First-principles data

compound & symmetry & case & experiment & theory & remark & theoretical band gap E_g [eV] \\
\hline
1T-TiS2 & P-3m1 & +1% uniaxial strain along [0001] & unstrained TiS2 (CdI2 type, P-3m1): band gap = 0.3 eV (single crystal) & MVS & - & 0.19 \\
YLiO2 & P6_3/mmc & - & - & PBE0 & - & 5.62 \\
C2H18CdN2O12S2 & P-1 & - & - & DD-RSH-CAM & - & 9.94 \\
Li5NBr2 & Immm & +3% biaxial strain in the (001) plane & - & DD-RSH-CAM & - & 4.24 \\
BaLaTe2F & P4/nmm & - & - & HSE06 & - & 0.45 \\
Pb2Zr3O8 & C2/m & +1.5% biaxial strain in the (010) plane, other dimensions held & - & MN12-SX & - & 4.36 \\
CuZn2P2O8 & P-1 & -3.6% biaxial strain in the (100) plane & - & HSE06 & - & 3.76 \\
chromium disilicide (CrSi2) & Fddd & +3.38% shear strain between [010] and [100] & unstrained CrSi2 (C40, P6222): band gap = 0.35 eV (single crystal) & PBEsol & doubtful & 0.00 \\
Fe7Al2 & P-3m1 & at 5 GPa & - & r2SCAN & - & 0.00 \\
AuCuFe2O4 & P-6m2 & - & - & LAK & - & 0.17 \\
BaAs2O6 & C2/c & - & - & HSE06 & - & 4.88 \\
carbon dioxide (CO2) & Pnma & at 0.5 GPa & - & DD-RSH-CAM & - & 12.27 \\
C4H5ClN2O4 & P2_1/c & at 4.5 GPa & - & r²SCAN+rVV10 & - & 3.56 \\
bismuth oxide iodide (BiOI) & - & freestanding sheet, +1.5% biaxial strain in its plane & - & rSCAN & - & 1.73 \\
C6H12N2S4 & P-1 & at 2 GPa & - & HSE06+D3(BJ) & - & 1.09 \\
Hf3Ge2 & P4/mbm & - & band gap = 0 eV (metallic, no gap) & HSE03 & - & 0.00 \\
zinc telluride (ZnTe) & P6_422 & -3% biaxial strain in the (10-10) plane & unstrained ZnTe (zincblende, F-43m): band gap = 2.3 eV & GW (G₀W₀@HSE06) & - & 1.46 \\
Cu2GeSn3O6 & Cm & - & - & HSE06 & - & 1.41 \\
ordered WS0.5Se1.5 & P3m1 & - & - & HSE06+D3(BJ) & - & 1.42 \\
PbCdSSe & R-3m & - & - & AM05 & - & 0.55 \\
RbCdBiBr6 & P312 & on the lattice of CsCdBiBr6 & - & DD-RSH-CAM & - & 5.60 \\
Mn2Pt2Ni3 & Cmmm & - & - & PBEsol & - & 0.00 \\
LaFeCuAl5 & Imm2 & - & - & r2SCAN & - & 0.00 \\
HfSi5N8 & I-4 & - & - & DD-RSH-CAM & - & 5.38 \\